| formula | symmetry | system | method | remark | highest phonon wavenumber at q = 0 (without LO–TO splitting) [cm⁻¹] | measured |
|---|---|---|---|---|---|---|
| tetragonal Al5P4As | I-4 | - | PBEsol | without LO-TO splitting | 430 | - |
| ZnTiNiO4 | Imma | - | PET-OMat-S (machine-learned potential) | without LO-TO splitting | 670 | - |
| monoclinic AlBN2 | Cm | -0.5% (001) biaxial strain | PBE | without LO-TO splitting | 1125 | - |
| α-WO3 | P4/nmm | uniaxially strained by +2% along [110] | PET-MAD-S 1.6 (machine-learned potential) | without LO-TO splitting | 984 | - |
| zinc-blende CdSe | F-43m | at 8 GPa | r2SCAN | without LO-TO splitting | 201 | CdSe (zincblende, F-43m) at ambient pressure: zone-centre TO phonon = 169 cm⁻¹ (300 K) |
| trigonal Te | P3221 | +1.6% uniaxial strain along [11-20], other dimensions held | PBE+D3(BJ) | without LO-TO splitting | 128 | unstrained Te (P3221): highest zone-centre phonon = 142 cm⁻¹ (Raman) |
| rock-salt ThC | Fm-3m | - | MACE-MPA-0 (machine-learned potential) | without LO-TO splitting | 71 | - |
| monoclinic ScGaAl2N4 | Pm | +1.5% (010) biaxial strain | r2SCAN | without LO-TO splitting | 720 | - |
| Sc3AlN4 | Pmmm | +1.5% biaxial strain in the (100) plane | r2SCAN | without LO-TO splitting | 688 | - |
| tetragonal Pb2ZrSnO6 | P4mm | - | PBEsol | without LO-TO splitting | 765 | - |
| cubic diamond (C) | - | +3% (110) biaxial strain | GFN1-xTB (tight binding) | without LO-TO splitting | 1291 | unstrained C (diamond, Fd-3m): highest zone-centre phonon = 1332 cm⁻¹ (single crystal, T2g, Raman) |
| rhombohedral AgInS2 | R-3m | at the lattice parameters of AgBiS2 | PBE+D3(BJ) | without LO-TO splitting | 219 | - |
| orthorhombic In2GaP3 | Imm2 | uniaxial ε_[010] = +1.6%, ε⊥ = 0 | PET-OMAD-S (machine-learned potential) | without LO-TO splitting | 344 | - |
| tetragonal Al2SbAs | P-4m2 | - | PET-MAD-S 1.6 (machine-learned potential) | without LO-TO splitting | 357 | - |
| hexagonal WMoS2Se2 | P-6m2 | - | r2SCAN+D3(BJ)-ATM | without LO-TO splitting | 429 | - |
| cubic Mn3Si | Fm-3m | - | SevenNet-l3i5 (machine-learned potential) | without LO-TO splitting | 338 | - |